Computed values

* Al₂GaSb₃ in I-4m2: DFT (PBE) calculated smallest valence-to-conduction band gap at the same k-point 0.631 eV
* Ir₆LiP₄ in P-6m2: DFT-LDA calculated band-gap energy 0.0 eV
* AuCuSn2 in Imm2, +1% biaxial strain in the (010) plane: DFT (PBEsol) first-shell Au bond distance (max.) 2.938 Å, ε_⊥ (normal to the (010) plane) -0.690 %
* B₄N₃Sb in Pmm2: vdW-DF-cx D(E) averaged from about 0.2 eV below to about 0.2 eV above E_F 0.292 states/eV per atom
* InSc₃YN₅ in R3m: DFT (PBE) bulk elastic modulus 181 GPa
* AlMoTaTi in F-43m: EAM (force field) shear modulus (VRH average) 41.35 GPa, isotropic Young's modulus in the Voigt–Reuss–Hill (VRH) scheme 112.5 GPa, elastic stiffness constant C11 162.3 GPa, elastic stiffness constant C12 121.2 GPa, elastic stiffness constant C44 65.79 GPa, ν_VRH 0.361
* cubic germanium monosulfide in Fm-3m: r2SCAN+SOC cell volume per atom 20 Å³/atom; vs observed: GeS (Pnma): volume = 20.54 Å³/atom (diffraction)
* cubic BaTiO3 in Pm-3m, +1.5% uniaxial strain along [001]: DFT (PBE) conduction-band effective mass 0.59 m_e; vs observed: BaTiO3 (P4mm): electron mass = 6.5 m_e (n-type)
* ordered Si₀.₅Ge₀.₅ in Cm, strained +2.25% in shear between [001] and [010]: GFN1-xTB (tight binding) strain energy E_s 1.069 meV/atom, shear stress component 0.657 GPa
* PtSn₂S₄Se₂, ultrathin sheet, strained -0.8% along both in-plane axes: PET-MAD-S 1.6 (machine-learned potential) softest optical mode frequency at q = 0 (negative if unstable) 54.27 cm⁻¹
* barium aluminum niobate in Fm-3m: DFT (PBEsol) static k value 26
* SrGeP2 in P3m1: r2SCAN meta-GGA avg. Fermi velocity v_F 1.873 10⁵ m/s
* LaSmSb₂Te₂ in P4mm: PET-OMat-S (machine-learned potential) ΔH_f -1.2 eV atom⁻¹
* PtZrS₄ in P2/m, ε_biax = -2% in the (100) plane: rev-vdW-DF2 calculated band-gap energy 0.5 eV
* VNa₂F₆ in P-3m1: PBE+D3(BJ) ΔH_f -2.8 eV atom⁻¹
* Mo₃Se₅S, ultrathin sheet, strained +0.75% along both in-plane axes: r2SCAN+rVV10 (remark: doubtful) EA 4.3 eV